DFT results

We ran MACE-MPA-0 (machine-learned potential) on cubic intermetallic Mo3Co (space group Pm-3n) and found that its bulk modulus is 259 GPa. We ran DFT-r2SCAN on rhombohedral intermetallic BaPdAlGa (space group R3m) and found that its formation energy is -0.59 eV per atom. We ran DFT-r2SCAN on monoclinic cesium potassium thallium fluoride (CsK2TlF4) (space group Cm) and found that its density is 4.582 g/cm³, its mean distance to the nearest neighbour is 2.620 Å, its lattice constant a is 7.962 Å, its lattice constant b is 7.983 Å, its lattice constant c is 5.605 Å and its β of the conventional cell is 90.45 °. When trigonal Sc2O2Se (space group P-3m1) is calculated with LC-ωPBE, the volume is 14.2 Å³ per atom. When rhombohedral Sc2GeTe (space group R3m) is calculated with DFT-PBEsol, the lowest optical phonon at the zone centre (negative if imaginary) is 115.5 cm⁻¹, the resistivity from phonons at 300 K (in the basal plane) is 34.68 μΩ cm, the resistivity from phonons at 300 K (along c) is 28.85 μΩ cm, the electron-phonon coupling constant λ is 0.173 and the electrons' mean free path at 300 K is 12.51 nm. When tetragonal Pb4CdTeSe4 (space group I4/m) is calculated with PET-MAD-S 1.6 (machine-learned potential), the volume is 29.4 Å³ per atom. When tetragonal Ti2N2S (space group I4/mmm) is calculated with PBEsol+DMFT, the largest lasting moment of a d shell in the paramagnet is 0.039 μB and the largest instantaneous moment of a d shell is 1.337 μB. When orthorhombic intermetallic Ta6NiPt3 (space group Amm2) (-1.5% isotropic strain within the (100) plane) is calculated with DFT-r2SCAN, the volume is 16.2 Å³ per atom. We ran HISS on CdZn3S2Se2 (space group Pm) and found that its bulk modulus is 70 GPa. When Mg3ZnO4 (space group R-3m) is calculated with DFT-r2SCAN, the computed band gap is 4.12 eV. When hexagonal scandium aluminum oxide (Sc3AlO) (space group P63/mmc) is calculated with MACE-MPA-0 (machine-learned potential), the shear modulus (Hill average) is 52.85 GPa, the Young's modulus (Hill average) is 131.3 GPa, the elastic constant C11 is 171.0 GPa, the elastic constant C12 is 43.40 GPa, the elastic constant C13 is 38.60 GPa and the elastic constant C33 is 181.4 GPa. We ran PET-MAD-S 1.6 (machine-learned potential) on rhombohedral ordered ZnS0.8Te0.2 (space group R3m) and found that its lowest optical phonon at the zone centre (negative if imaginary) is 40.19 cm⁻¹, its mean lattice thermal conductivity at 300 K is 12.46 W/(m K), its lattice thermal conductivity across the c axis at 300 K is 14.37 W/(m K), its lattice thermal conductivity along the c axis at 300 K is 8.627 W/(m K) and its mean lattice thermal conductivity at 300 K with a single isotope of each element is 13.01 W/(m K). When MgCd4SeTe4 (space group R3m) is calculated with PET-OMAD-S+D3(BJ) (machine-learned potential) (remark: without LO-TO splitting), the highest zone-center phonon frequency is 276 cm⁻¹. We ran LAK on trigonal intermetallic RhPt2 (space group P-3m1) and found that its volume is 15.6 Å³ per atom. When orthorhombic molybdenum cobalt boride (Mo2CoB2) (space group Immm) is calculated with optPBE-vdW (remark: doubtful: it includes the strain energy of another functional's geometry), the formation energy is -0.45 eV per atom. When orthorhombic intermetallic V2Al (space group Cmcm) (+2% isotropic strain within the (010) plane) is calculated with DFT-HSE06, the computed band gap is 0.00 eV. We ran DFT-r2SCAN on GeGa2O4 (space group Ama2) (-2% biaxial strain in the (010) plane) and found that its static dielectric constant is 9.5. We ran optB88-vdW on TiGeSi (space group P4/mmm) and found that its density of states within about 0.2 eV of the Fermi level is 0.811 states/eV per atom. When Zn2Ga2S5 (space group P-3m1) is calculated with rVV10, the volume is 20.1 Å³ per atom. We ran DFT-r2SCAN on chalcopyrite cadmium germanium arsenide (under uniaxial strain of +1.5% in the [110] direction) (remark: without LO-TO splitting) and found that its highest zone-center phonon frequency is 261 cm⁻¹. In experiments on unstrained CdGeAs2 (I-42d), the highest zone-centre phonon is 273.7 cm⁻¹ (room-temperature micro-Raman). When PtMnS4 (space group P2/m) is calculated with r²SCAN+rVV10 (remark: not the ground state), the volume is 18.8 Å³ per atom. When orthorhombic intermetallic Ba6SrCa2Zn3 (space group Cmm2) (-1.5% isotropic strain within the (001) plane) is calculated with DFT-HSE06, the density of states within about 0.4 eV of the Fermi level is 0.985 states/eV per atom, the energy relative to the unstrained cell is 1.834 meV/atom and the mean in-plane stress, positive in tension is -0.452 GPa. We ran PET-MAD-S 1.6 (machine-learned potential) on trigonal intermetallic Rh2CuAl3 (space group P3m1) (remark: without LO-TO splitting) and found that its highest zone-center phonon frequency is 379 cm⁻¹. When trigonal palladium indium antimonide (Pd9InSb2) (space group P-3m1) ([0001]–[1-100] shear strain: +2.25%) is calculated with DFT-r2SCAN, the density of states within about 0.4 eV of the Fermi level is 0.355 states/eV per atom, the energy relative to the unstrained cell is 1.246 meV/atom and the shear stress is 1.077 GPa. When trigonal yttrium tin nitride (YSn2N3) (space group P-3m1) is calculated with PET-OMat-S (machine-learned potential), the formation energy is -0.20 eV per atom. We ran WC on InAlBP3 (space group Cm) and found that its computed smallest direct gap is 0.609 eV. When hexagonal NaBC (space group P63/mmc) (-3% isotropic strain within the (0001) plane) is calculated with r²SCAN+D3(BJ)-ATM, the computed smallest direct gap is 0.923 eV. We ran DFT-HSE06 on paraelectric barium monoaluminate (+1.5% strain along the [1-100] axis, no transverse cell relaxation) and found that its computed smallest direct gap is 5.683 eV, its energy relative to the unstrained cell is 1.509 meV/atom and its uniaxial stress, positive in tension is 2.139 GPa. Experimentally, BaAl2O4 (P63) has an optical gap of 6.5 eV (roughly, at 10 K, by ultraviolet excitation spectroscopy, on a powder). We ran r²SCAN+D3(BJ) on V2SnWS8 (space group Pmm2) and found that its lowest optical phonon at the zone centre (negative if imaginary) is 29.82 cm⁻¹. When tetragonal lithium silver chloride (Li3AgCl4) (space group I-42m) is calculated with DFT-r2SCAN, the density is 2.572 g/cm³, the mean distance to the nearest neighbour is 2.392 Å, the lattice constant a is 5.621 Å, the lattice constant c is 11.05 Å and the mean distance from the Cl site to its 4 nearest neighbours is 2.424 Å. We ran RPA@r²SCAN on rhombohedral titanium yttrium sulfide (Ti2YS) (space group R3m) and found that its formation energy is -0.64 eV per atom. When orthorhombic Ta2Nb2AsBi3 (space group Pmm2) is calculated with PET-OMat-S (machine-learned potential), the formation energy is 0.27 eV per atom.